Calculated properties

wolframite-type ScNbO4 | r2SCAN | unit-cell parameter a 4.828 Å | b-axis lattice constant 5.694 Å | c 5.101 Å | D_calc 4.781 g/cm³ | average nearest-neighbour interatomic distance 1.944 Å | interaxial angle β in the conventional cell 91.13 °
Ga2Se3 (space group I41md, no. 109) | r2SCAN | unit-cell parameter a 7.121 Å | c 11.11 Å | D_calc 4.438 g/cm³ | average nearest-neighbour interatomic distance 2.383 Å | average distance from Ga to its 4 nearest neighbors 2.431 Å
MgZnO2 (space group P-4m2, no. 115), +2% uniaxial strain along [001] | r2SCAN | unit-cell parameter a 3.212 Å | c 4.592 Å | D_calc 4.264 g/cm³ | average nearest-neighbour interatomic distance 1.969 Å | minimum distance from Mg to its nearest neighbors 1.963 Å | longest center-to-vertex distance in the Mg coordination polyhedron 1.963 Å
Sc2Au3Ag (space group P4mm) | r2SCAN | unit-cell parameter a 3.544 Å | c 8.776 Å | D_calc 11.88 g/cm³ | average nearest-neighbour interatomic distance 2.860 Å | average distance from Ag to its 10 nearest neighbors 2.914 Å
SnSi7 (space group Cmm2, no. 35) | r2SCAN | unit-cell parameter a 3.929 Å | b-axis lattice constant 9.522 Å | c 9.792 Å | D_calc 2.858 g/cm³ | average nearest-neighbour interatomic distance 2.385 Å
delta′-NbN (space group P63/mmc) | r2SCAN | unit-cell parameter a 2.970 Å | c 5.580 Å | D_calc 8.331 g/cm³ | average nearest-neighbour interatomic distance 2.210 Å | minimum distance from N to its nearest neighbors 2.210 Å | longest center-to-vertex distance in the N coordination polyhedron 2.210 Å; vs measured: a = 2.97, c = 5.55 Å (δ'); NbN (hexagonal): density 8.4 g/cm³
Ge3C (space group R-3m, no. 166), +1.6% biaxial strain in the (0001) plane | r2SCAN | unit-cell parameter a 3.699 Å | c 35.94 Å | D_calc 5.378 g/cm³ | average nearest-neighbour interatomic distance 2.137 Å | minimum distance from C to its nearest neighbors 1.992 Å | longest center-to-vertex distance in the C coordination polyhedron 2.215 Å
Ga5AlP4As2 (space group P3m1, no. 156) | r2SCAN | unit-cell parameter a 3.904 Å | c 19.44 Å | D_calc 4.203 g/cm³ | average nearest-neighbour interatomic distance 2.351 Å
In2GaAlAs4 (space group R3m) | r2SCAN | unit-cell parameter a 4.163 Å | c 40.90 Å | D_calc 5.079 g/cm³ | average nearest-neighbour interatomic distance 2.501 Å
Sc3InN4 (space group I4/mmm, no. 139) | HSE06 | unit-cell parameter a 4.526 Å | c 9.076 Å | D_calc 5.462 g/cm³ | average nearest-neighbour interatomic distance 2.236 Å
smithsonite (ZnCO3) (space group R-3c), -2% biaxial strain in the (11-20) plane | r2SCAN | unit-cell parameter a 4.600 Å | c 14.66 Å | D_calc 4.570 g/cm³ | average nearest-neighbour interatomic distance 1.437 Å | minimum distance from C to its nearest neighbors 1.283 Å | longest center-to-vertex distance in the C coordination polyhedron 1.283 Å; vs measured: unstrained ZnCO3 (smithsonite, R-3c): a = 4.66, c = 14.99 Å; unstrained ZnCO3 (smithsonite, calcite type, R-3c): density 4.43 g/cm³ (specific gravity)
half-Heusler TiPtGe (space group F-43m), at 12 GPa | r2SCAN | unit-cell parameter a 5.828 Å | D_calc 10.59 g/cm³ | average nearest-neighbour interatomic distance 2.524 Å | minimum distance from Ge to its nearest neighbors 2.524 Å | longest center-to-vertex distance in the Ge coordination polyhedron 2.524 Å | volumetric change -6.000 %; vs measured: TiPtGe (F-43m) at ambient pressure: a = 5.935 Å (powder, diffraction)
wurtzite-derived Zn3MoN4, -2% biaxial strain in the (001) plane | r2SCAN | unit-cell parameter a 6.369 Å | b-axis lattice constant 5.510 Å | c 5.379 Å | D_calc 6.125 g/cm³ | average nearest-neighbour interatomic distance 1.911 Å | minimum distance from Mo to its nearest neighbors 1.853 Å; vs measured: Zn3MoN4 (Pmn21): a = 6.549, b = 5.673, c = 5.311 Å (295 K, diffraction, on the paper's own axes)
BiSF (space group Pnma, no. 62) | r2SCAN+D3(BJ) | unit-cell parameter a 6.696 Å | b-axis lattice constant 3.915 Å | c 8.568 Å | D_calc 7.690 g/cm³ | average nearest-neighbour interatomic distance 2.492 Å | average distance from Bi to its 6 nearest neighbors 2.614 Å
CaTl2I4 (space group C2/m, no. 12) | PBEsol | unit-cell parameter a 14.76 Å | b-axis lattice constant 4.598 Å | c 9.387 Å | D_calc 5.664 g/cm³ | average nearest-neighbour interatomic distance 3.170 Å | interaxial angle β in the conventional cell 118.3 °
Ir3Zn (space group I4/mmm) | r2SCAN | unit-cell parameter a 3.839 Å | c 7.585 Å | D_calc 19.07 g/cm³ | average nearest-neighbour interatomic distance 2.698 Å